DFT results

formula; symmetry; system; expt.; functional; remark; cell volume per atom [Å³/atom]
ZrCaGeO5; C2/c; -; -; SevenNet-0 (machine-learned potential); -; 13.9
Sr3CuAg2As3; R32; -2% biaxial strain in the (10-10) plane; -; DFT-PBEsol; -; 22.9
BiCa4TeSBr; I-4m2; -; -; DFT (r2SCAN); -; 29.8
Zr2Ta2SiGe; Imma; -; -; PET-OMAD-S (machine-learned potential); -; 18.0
MgTe; P-3m1; -; MgTe (P63mc): volume = 33.00 Å³/atom (diffraction); rev-vdW-DF2; -; 33.3
CuAg2SiSSe3; Cm; -; -; DFT (r2SCAN); -; 22.5
Hf2PdAg3; P4mm; -; -; DFT-PBEsol; -; 17.6
GdKTe2; R-3m; +0.8% uniaxial strain along [0001]; unstrained GdKTe2 (R-3m): volume = 35.66 Å³/atom (diffraction); DFT-PBEsol; -; 35.0
TaSbV2O10; Amm2; -; -; DFT (r2SCAN); -; 15.2
Co5MnP; P4/mmm; -; -; DFT (r2SCAN); doubtful; 11.5
SiC; Cmmm; -; SiC (24-layer polytype, R3m): volume = 10.37 Å³/atom (diffraction); DFT (LDA); -; 14.2
Ni2P; P-62m; -; volume = 11.17 Å³/atom (diffraction); DFT (r2SCAN); -; 10.9
AlRu3Ti4; Pmmm; -; -; r2SCAN+D3(BJ)-ATM+SOC; -; 14.6
Mn; R-3m; +2% biaxial strain in the (0001) plane; unstrained Mn (I-43m): volume = 12.21 Å³/atom (298 K, diffraction); hybrid DFT (HSE06); doubtful: the cell may not be fully relaxed; 10.4
In5Ga2P5As2; R3m; +1.5% biaxial strain in the (0001) plane; -; DFT (r2SCAN); -; 25.5
As2O2Te; I4/mmm; -; -; MACE-MPA-0 (machine-learned potential); -; 16.0